Computed values

BiSrCs (space group P$\bar{6}$2m) / HSE06 / calculated E$_{gap}$ 0.15 eV
MnNaTe$_2$ (space group Pc) / HSE06 / calculated E$_{gap}$ 0.00 eV
Na2FeInO4 (space group P2/m) / HSE06 / calculated E$_{gap}$ 3.56 eV
strontium yttrium oxide (space group Pnma) / r²SCAN / calculated E$_{gap}$ 4.29 eV; vs observed: band gap = 6.1 eV (vacuum-ultraviolet reflectance)
Bi$_3$O$_3$SCl (space group P4/nmm) / HSE06 / calculated E$_{gap}$ 1.68 eV
half-Heusler CaLiAs (space group F$\bar{4}$3m) / HSE06 / calculated E$_{gap}$ 2.43 eV
Hg$_3$CsCl$_5$ (space group I4mm) / HSE06 / calculated E$_{gap}$ 1.98 eV
MgIn2S4 (space group R-3m) / r2SCAN+rVV10 / calculated E$_{gap}$ 1.46 eV
AlMg$_3$NaS$_5$ (space group Cm) / HSE06 / calculated E$_{gap}$ 3.18 eV
Os$_2$SbAsTe$_2$ (space group P$\bar{1}$), start: r²SCAN / GW (G₀W₀@r2SCAN) / calculated E$_{gap}$ 1.27 eV
ScHS (space group P63/mmc) / an optimally tuned hybrid / calculated E$_{gap}$ 1.88 eV
NaYPO$_4$F (space group C2/m) / HSE06 / calculated E$_{gap}$ 7.52 eV
Re$_2$CaB$_6$ (space group Immm) / PBE / calculated E$_{gap}$ 0.00 eV
Mo3BC (space group Cmcm) / r²SCAN / calculated E$_{gap}$ 0.00 eV
Lu$_2$PbSrO$_6$ (space group R3) / G0W0 with spin-orbit coupling / calculated E$_{gap}$ 3.78 eV
PuTlO$_3$ (space group P4/mbm) / r²SCAN / calculated E$_{gap}$ 0.28 eV